Task: estimate the an optimally tuned hybrid result for zircon-type ScVO4.
Answer: calculated band gap 4.58 eV
When ScVO4 (I41/amd) is measured, the optical gap is 3.49 eV (77 K, lowest band of the luminescence excitation spectrum).

Task: estimate the r²SCAN result for K3Ta2O7 (space group I4/mmm).
Answer: calculated band gap 0.00 eV

Task: estimate the HSE result for ordered CuGa0.5Al0.5Se2 (space group I-4, No. 82).
Answer: calculated band gap 1.79 eV
In the lab, CuGa0.5Al0.5Se2 (alloy) shows a band gap of 2.21 eV (single crystal, 10 K, from A exciton series, wavelength-modulated reflectivity).

Q: What does an optimally tuned hybrid with spin-orbit coupling give for alpha-Sr2V2O7 (space group P-1)?
A: The calculated band gap is 5.96 eV.
Experiment gives it a band gap of 2.97 eV (powder, UV-visible absorption edge).

Q: What does r²SCAN give for YNi4Cu8 (space group I4/mmm, No. 139)?
A: The calculated band gap is 0.00 eV.

Task: estimate the HSE result for KAgZrTe3 (space group P21/m).
Answer: calculated band gap 0.58 eV

Task: estimate the r²SCAN result for NbCuGa (space group Amm2, No. 38).
Answer: calculated band gap 0.00 eV

Q: What does HSE give for Zr3Al2O (space group P4/mbm, No. 127)?
A: The calculated band gap is 0.00 eV.

Q: What does r²SCANh give for RaSrZr2O6 (space group P4/mmm, No. 123)?
A: The calculated band gap is 4.66 eV.

Q: What does r²SCAN give for LaYAu2 (space group Amm2, No. 38)?
A: The calculated band gap is 0.00 eV.

Q: What does HSE06 with spin-orbit coupling give for SiS (space group Pnma, No. 62)?
A: The calculated band gap is 0.35 eV.

Q: What does DD-r²SCANH with spin-orbit coupling give for Cu3HgI3 (space group C2/m)?
A: The calculated band gap is 3.28 eV.

Q: What does r²SCAN+D4 give for ferroelectric LiTaO3 (space group R3c)?
A: The calculated band gap is 4.33 eV.
Measurements on it find a band gap of 4.7 eV.

Q: What does evGW0 give for monoclinic InNbO4?
A: The calculated band gap is 5.39 eV.

Task: estimate the r²SCAN result for hexagonal close-packed Zn.
Answer: calculated band gap 0.00 eV
Experiment gives Zn (P63/mmc) a band gap of 0 eV (a metal, no gap).

Task: estimate the r²SCAN+rVV10 result for Re2SeS3 (space group P-1).
Answer: calculated band gap 1.14 eV

Task: estimate the r²SCAN+rVV10 result for Cs2TlCaBr6 (space group Fm-3m, No. 225).
Answer: calculated band gap 0.06 eV

Q: What does HSE give for V2MoO8 (space group Cmm2, No. 35)?
A: The calculated band gap is 2.12 eV.

Q: What does HSE give for ScInO3 (space group P63cm, No. 185)?
A: The calculated band gap is 3.47 eV.

Q: What does HSE give for Hf2AgN (space group P63/mmc, No. 194)?
A: The calculated band gap is 0.00 eV.

Task: estimate the r²SCAN+U+rVV10 result for Cu3(OH)2F4 (space group P21/c, No. 14).
Answer: calculated band gap 2.59 eV

Task: estimate the r²SCAN result for Mn3Ru (space group Cmcm, No. 63).
Answer: calculated band gap 0.00 eV

Q: What does HSE give for Bi2SeS2 (space group R-3m, No. 166)?
A: The calculated band gap is 1.41 eV.

Q: What does HSE give for TmSc(BO3)2 (space group R-3, No. 148) (remark: 4f levels left out)?
A: The calculated band gap is 6.61 eV.